At the r2SCAN meta-GGA level, CaNiGaSi (R3m) shows a bare conduction-electron plasma energy Ep of 5.01 eV, a lowest bare plasma energy over all polarisations of 4.36 eV, a lowest-energy plasmon of 14.40 eV, a LSPR quality factor −ε′/ε″ (λ = 633 nm) of 0.22, a percentage of solar radiation absorbed by an opaque slab of 45 % and a visible light transmittance of a 10 nm film of 39 %.
According to r2SCAN meta-GGA, Cu1 Pd1 Se1 (C2/m) has a worst-axis ρ0λ of 17.2 ×10⁻¹⁶ Ω m².
At the r2SCAN+rVV10 level, Ti2Se9 (P-1) shows a formation energy per atom of -0.69 eV atom⁻¹.
At the r2SCAN meta-GGA level, K1 N1 O3 Si2 (P6_322) shows an ab-plane effective electron mass of 0.46 m₀ and an effective electron mass in the c direction of 0.54 m₀.
According to r2SCAN+U, Sr4NiFe3O12 (Im-3m) has a mean Bader charge on strontium atoms of 1.63 e, a mean Bader charge on nickel atoms of 1.48 e, a mean Bader charge on iron atoms of 1.96 e and a mean Bader charge on oxygen atoms of -1.16 e.
According to r2SCAN shifted to the HSE06 gap, Li1 Rb1 S1 (P4/nmm) has a no(589 nm) of 1.97 and a refractive index along the c axis at 589 nm of 1.98.
According to r2SCAN meta-GGA, Ag3 Al4 (R3m) has an Ag–Al nearest-neighbor distance of 2.76 Å and a shortest Al–Al distance of 2.78 Å.
According to r2SCAN meta-GGA, Ag1 O4 Se1 (Pnma) has a me* along b of 2.8 m₀, an effective electron mass in the c direction of 4.0 m₀ and an electron effective mass me* along the a direction of 5.8 m₀.
According to r2SCAN meta-GGA, Ge1 Pd3 Pt4 (I4/mmm) has a real relative permittivity (n² − k²) at 633 nm of -17 and a dielectric loss factor ε″ at 633 nm wavelength of 24.
According to r2SCAN meta-GGA, Nb1 P1 Ti2 (Cmcm) has a mean imaginary dielectric constant ε₂ due to interband transitions at wavelengths of 800 to 2500 nm of 48.
According to r2SCAN meta-GGA, B4 Mo1 U1 (Cmmm) has a theoretical band gap with SOC of 0.00 eV.
At the r2SCAN meta-GGA level, F4 In1 Pb1 (P-1) shows an electron effective mass along an axis tilted 14 degrees from [1−1−1] of 0.72 m₀, an electron effective mass along an axis tilted 17 degrees from [110] of 1.0 m₀ and an electron effective mass along an axis tilted 16 degrees from [101] of 1.2 m₀.
According to r2SCAN+SOC, SbPS4 (P-1) has a r2SCAN band gap with spin-orbit coupling of 2.17 eV.
At the r2SCAN shifted to the HSE06 gap level, Ca1 I1 O6 Pd1 (P-31c) shows a no(589 nm) of 2.48 and a refractive index along the c axis at 589 nm of 1.98.
According to r2SCAN meta-GGA, Cu3(AsO4)2 (P-1) has an average volume per atom of 11.9 Å³/atom. Experiment gives Cu3(AsO4)2 (P21/c) a volume of 11.85 Å³/atom (diffraction).
According to r2SCAN shifted to the HSE06 gap+SOC, O6 Sr3 U1 (P2_1/c) has a lowest photon energy with direct absorption coefficient α_dir ≥ 1 μm⁻¹ of 4.01 eV, a theoretical blueshift of the absorption onset from the bandgap of 0.18 eV, a lowest photon energy with direct absorption coefficient α_dir ≥ 10 μm⁻¹ of 5.45 eV, an α_dir(589 nm) of 0.00 per μm and an ideal solar cell efficiency for a 0.5 μm thick absorber with direct absorption only of 0.0 %.
At the r2SCAN meta-GGA level, the 99Ru Mössbauer spectrum of Ga3 Ir1 Ru2 Zr3 (P-62m) shows a Ru isomer shift δ (vs. Ru metal) of 0.01 mm/s, a ruthenium nuclear quadrupole coupling e²Qq of 0.79 mm/s, an electric field gradient Vzz at Ru of 10.2 ×10²¹ V/m² and a ηQ(Ru) of 0.00.
At the r2SCAN+rVV10 level, Cl8 Pb1 Sn2 Zn1 (P-1) shows a Zn–Cl nearest-neighbor distance of 2.39 Å, a Sn–Cl nearest-neighbor distance of 2.57 Å and a Pb–Cl nearest-neighbor distance of 2.88 Å.
According to r2SCAN+U, Bi4 Co1 Fe3 O12 (P1) has a hole mass mh at 8° off the b-axis of 1.1 m₀, a mh* at 9° from [1−11] of 1.6 m₀ and a mh* at 28° from [10−1] of 12 m₀.
According to r2SCAN+rVV10 shifted to the HSE06 gap, Br8 H2 K1 U1 (P-1) has a n(0) of 1.84, an electronic dielectric constant of 3.37, an index of refraction n for 589 nm light of 1.91, a Δn (long-wavelength limit) of 0.070, a birefringence at 589 nm of 0.071 and a constringence of 14.
At the r2SCAN meta-GGA level, Rh2 Zn1 Zr3 (P4/mmm) shows a σ_abs/V for a small spherical nanoparticle in water at λ = 400–700 nm of 19 μm²/μm³ and a σ_abs/V for a small spherical nanoparticle in water at λ = 700–1350 nm of 4.6 μm²/μm³.
According to r2SCAN meta-GGA, Nb10Ge6N (P-31m) has an avg. Bader vol. (Nb) of 14.9 Å^3, an avg. Bader vol. (Ge) of 18.4 Å^3 and an avg. Bader vol. (N) of 10.5 Å^3.
According to r2SCAN+SOC, Co1 Ga1 Mg1 O4 (P4_122) has a spin-orbit-induced spin splitting in the valence band of 6 meV and a spin splitting of the conduction band of 0.00 meV.
At the r2SCAN+U level, Cl6 Cu1 Na1 Rh1 (C2/c) shows a formation energy per atom of -1.06 eV atom⁻¹.